DFT results

According to DFT-HSE06, monoclinic AgInCl4 [C2/m] (+1.5% biaxial strain in the (100) plane, other dimensions held) has a theoretical band gap E_g of 2.65 eV.

At the revPBE level, TaNbVN3 [P3m1] (+3.6% biaxial strain in the (0001) plane) shows a theoretical band gap E_g of 0.00 eV.

At the DFT (LDA) level, trigonal AlBN2 [P3m1] shows a theoretical band gap E_g of 4.12 eV.

According to optB88-vdW, rhombohedral Hf4ZrC4O [R3m] (+0.8% uniaxial strain along [1-100]) has a theoretical band gap E_g of 0.00 eV.

According to DFT-HSE06, orthorhombic SnMo3Se2Te6 [Imm2] has a theoretical band gap E_g of 0.00 eV.

At the revPBE level, orthorhombic WCrSiN [Pmm2] (on the lattice of WMoSiN) shows a theoretical band gap E_g of 0.00 eV.

According to DFT-HSE06, rhombohedral bismuth scandate (BiScO3) [R3c] has a theoretical band gap E_g of 4.20 eV.

Experiment gives VN (NaCl type, Fm-3m) at ambient pressure a band gap of 0 eV (a metal, no gap). At the DFT (LDA) level, VN [P63mc] (at 9 GPa) shows a theoretical band gap E_g of 0.00 eV.

According to PBE0@PBE, tetragonal La2PbS4 [I-42d] (-1.6% biaxial strain in the (110) plane) has a theoretical band gap E_g of 3.90 eV.

According to DFT-PBEsol, tetragonal CuAuGa2Se4 [I-4] (on the lattice of CuAgGa2Se4) has a theoretical band gap E_g of 0.00 eV.

Measurements on unstrained BaAlBO3F2 (P-62c) find an optical gap of 7.52 eV (UV absorption edge). At the DFT-PBEsol level, hexagonal BaAlBO3F2 [P-62c] (-0.5% biaxial strain in the (0001) plane) shows a theoretical band gap E_g of 6.28 eV.

According to DFT-PBEsol, tetragonal lutetium tantalate (LuTaO4) [P-4m2] has a theoretical band gap E_g of 2.05 eV.

At the GW (G0W0@PBE) level, tetragonal ordered Mo0.5W0.5O3 [P4mm] (-3.6% uniaxial strain along [110]) (remark: doubtful: the cells may differ in a second way, such as a distortion that only some of them made, so their differences needn't come from the stated change) shows a theoretical band gap E_g of 1.15 eV.

Experiment gives ZrSiO4 (amorphous) a band gap of 6.0 eV. At the B3LYP level, orthorhombic zirconium orthosilicate (ZrSiO4) [Cmmm] shows a theoretical band gap E_g of 3.49 eV.

As measured, GaPO4 (P3121) has a band gap of 7.1 eV. At the HSE06@PBE level, quartz-type gallium orthophosphate shows a theoretical band gap E_g of 6.31 eV.

At the DFT (LDA) level, hexagonal Be2YN2Cl [P-6m2] (+1.6% biaxial strain in the (0001) plane) shows a theoretical band gap E_g of 1.22 eV.

At the mBJ level, trigonal MgCdHgSe3 [P3m1] (-1.6% biaxial strain in the (11-20) plane) shows a theoretical band gap E_g of 1.21 eV.

According to PBE0@PBE, monoclinic PbGeBr4 [C2/m] (on the lattice of PbGeCl4) has a theoretical band gap E_g of 3.67 eV.

At the DFT-PBEsol level, hexagonal CdZn2O3 [P63mc] (remark: doubtful: the gap is so narrow that the bands may be crossed or inverted) shows a theoretical band gap E_g of 0.08 eV.

When Ga0.75Al0.25N (alloy, amorphous) is measured, the optical gap is 4.1 eV (film, from transmission cutoff near 300 nm, UV-visible transmission). According to GLLB-SC, orthorhombic ordered Ga0.75Al0.25N [Pmc21] (+3% uniaxial strain along [100]) has a theoretical band gap E_g of 3.48 eV.

According to DFT-PBEsol, orthorhombic AgNiAl2 [Pmm2] (at 16 GPa) has a theoretical band gap E_g of 0.00 eV.

At the HSEsol level, a sheet of WMoSe6 shows a theoretical band gap E_g of 0.00 eV.

According to DFT (LDA), rhombohedral MoSTe [R3m] (at 2 GPa) has a theoretical band gap E_g of 0.18 eV.

At the DFT-HSE06 level, a two-dimensional (2D) nanosheet of ordered W0.5Mo0.5S2 (+2% biaxial strain in its plane) shows a theoretical band gap E_g of 2.00 eV.

At the DFT (LDA) level, trigonal Ga2AlPAs2 [P3m1] shows a theoretical band gap E_g of 1.05 eV.

Experimentally, MgSnN2 (alloy, Fm-3m) has a band gap of 2.3 eV. At the DFT-HSE06 level, rhombohedral magnesium tin nitride (MgSnN2) [R3m] shows a theoretical band gap E_g of 0.71 eV.

At the HSE06@PBE level, PbCdF4 [P4/mmm] (+1.5% uniaxial strain along [110]) shows a theoretical band gap E_g of 4.34 eV.

At the DFT-HSE06 level, monoclinic Sn2GeSiO8 [Pm] shows a theoretical band gap E_g of 3.34 eV.

When Cd0.5Zn0.5S0.5Se0.5 (wurtzite, P63mc) is measured, the band gap is 2.43 eV (film, 300 K, optical transmission). According to DFT-PBE, CdZnSSe [P3m1] has a theoretical band gap E_g of 1.07 eV.

In experiments on Pd2As (Fe2P type (C22), P-62m), the band gap is 0 eV (a metal, no gap). At the DFT-PBE level, orthorhombic Pd2As [Cmc21] shows a theoretical band gap E_g of 0.00 eV.

At the HSEsol level, Mg2Hg2Se3Te [Pm] (on the lattice of Cd2Hg2Se3Te) shows a theoretical band gap E_g of 0.81 eV.

According to PBE0@PBE, KLaZr2O6 [P4/mmm] (at 2.5 GPa) has a theoretical band gap E_g of 5.64 eV.